Computed values

Task: estimate the LDA result for cubic NaClO3.
Answer: second-order elastic constant C33 70.4 GPa, second-order elastic constant C44 14.6 GPa and second-order elastic constant C66 14.6 GPa
Experiment gives it a C44 of 13.2 GPa (77 K, ultrasonic pulse superposition).

Q: What does LDA give for V2GeC [P6_3/mmc, no. 194]?
A: The second-order elastic constant C33 is 321 GPa, the second-order elastic constant C44 is 172 GPa and the second-order elastic constant C66 is 93.5 GPa.

Task: estimate the HSE06+D3 result for Ta4AlC3 MAX phase.
Answer: second-order elastic constant C33 499 GPa, second-order elastic constant C44 169 GPa and second-order elastic constant C66 190 GPa

Task: estimate the r²SCAN+D4 result for alpha-Fe2O3.
Answer: second-order elastic constant C33 314 GPa, second-order elastic constant C44 82.8 GPa and second-order elastic constant C66 92.7 GPa
When Fe2O3 (R-3c) is measured, the C33 is 299.2 GPa (single crystal, 298 K, ultrasonic), the C44 is 85.3 GPa and the C66 is 93.5 GPa (hematite, single crystal).

Task: estimate the PBE+D3 result for perovskite SmScO3.
Answer: second-order elastic constant C33 282 GPa, second-order elastic constant C44 84.2 GPa and second-order elastic constant C66 103 GPa

Q: What does B3LYP give for CuCrO2 [R-3m]?
A: The second-order elastic constant C33 is 454 GPa, the second-order elastic constant C44 is 33.3 GPa and the second-order elastic constant C66 is 84.6 GPa.
In experiments on it, the C33 is 470 GPa (experimental value quoted from Aktas et al.).

Q: What does PBE give for rock-salt TbN?
A: The second-order elastic constant C33 is 326 GPa, the second-order elastic constant C44 is 118 GPa and the second-order elastic constant C66 is 118 GPa.

Task: estimate the vdW-DF3-opt2 result for dreyerite (BiVO4).
Answer: second-order elastic constant C33 270 GPa, second-order elastic constant C44 35.1 GPa and second-order elastic constant C66 8.7 GPa